Simulation summary

Calculations on a sheet of MoSeTe (space group R3m) (2 layers) with rVV10 (remark: doubtful) yield an ionization energy of 5.57 eV.

With PBEsol, we obtain for a ZnMgO2(11-20) slab (space group #156) (thickness t = 9.9 Å) an ionization energy of 5.86 eV.

Calculations on an isolated sheet of MoWSe2Te2 (space group #8) (2L) with vdW-DF-C09 yield an ionization energy of 4.97 eV.

With rev-vdW-DF2, we obtain for an isolated sheet of orthorhombic GeS (space group #62) (1 ML) an ionization energy of 5.22 eV. Measurements on GeS (orthorhombic (GeS-type, Pnma)) find an ionisation energy of 5.7 eV (photoemission).

With HSE06@PBE, we obtain for a Zn4Se2TeS(100) slab (space group #121) (thickness t = 5.7 Å) an ionization energy of 6.41 eV.

Calculations on an AlGaInN3(11-20) slab (space group #156) (thickness t = 9.9 Å) with PBE yield an ionization energy of 5.31 eV.

With PBE, we obtain for an isolated sheet of MoSe2 an ionization energy of 5.32 eV.

With HSE06@PBE, we obtain for a BCT-ZnO(100) slab (thickness t = 11.0 Å) an ionization energy of 7.22 eV. Experiment gives ZnO (P63mc) an ionisation energy of 7.4 eV.

Calculations on a ZnHg4Se5(11-20) slab (space group #160) (thickness t = 8.5 Å) with r2SCAN+D3(BJ) yield an ionization energy of 5.59 eV.

Calculations on a Pb5S3SeTe(11-20) slab (space group #160) (thickness t = 6.4 Å) with HSEsol yield an ionization energy of 4.82 eV.

Calculations on an isolated sheet of WSeS with PBE+rVV10L (remark: doubtful) yield an ionization energy of 5.09 eV.

Calculations on a Mg4S3Te(11-20) slab (space group #156) (thickness t = 4.2 Å) with rSCAN yield an ionization energy of 6.08 eV.